First-principles data

| compound | symmetry | case | method | remark | result | experiment |
|---|---|---|---|---|---|---|
| ZrSi2 | Cmmm | - | LDA (VWN) | doubtful: it includes the strain energy of another functional's geometry | energy relative to the Cmcm phase 103.6 meV atom⁻¹ | - |
| spinel MgV2O4 | Fd-3m | -1.6% uniaxial strain along [001] | r2SCAN+rVV10 | not the ground state | V/N 10.5 Å3/atom | unstrained MgV2O4 (Fd-3m): volume 10.66 Å³/atom (diffraction) |
| AlGa3P4 | #156 | shear strain of +5.4% between the [0001] and [1-100] directions | GFN1-xTB (tight binding) | without LO-TO splitting | highest Γ-point phonon frequency 382 cm^-1 | - |
| ZrNbMoP3 | #146 | - | GGA-PBEsol | - | G_H 117.6 GPa; Young's modulus (Voigt–Reuss–Hill average) 291.9 GPa; elastic tensor component C11 272.2 GPa; elastic tensor component C12 105.5 GPa; elastic tensor component C13 145.8 GPa; elastic tensor component C33 398.3 GPa | - |
| RbGaTe2 | #140 | - | PET-OMAD-S (machine-learned potential) | - | elastic tensor component C44 12.65 GPa; Poisson's ratio from the Hill-averaged bulk and shear moduli 0.227; polycrystalline longitudinal elastic wave velocity v_l 2.686 km s⁻¹; polycrystalline shear wave velocity 1.596 km s⁻¹; θ_D from elastic constants 164.3 K | - |
| CsTlCu2Cl4 | I222 | - | HSEsol+SOC | - | V/N 29.8 Å3/atom | - |
| CaZrPbO5 | P-1 | - | SevenNet-0 (machine-learned potential) | - | formation energy -2.34 eV/atom | - |
| InB3N4 | #8 | ε_biax = -1% in the (001) plane | GGA-PBEsol | - | V/N 8.5 Å3/atom | - |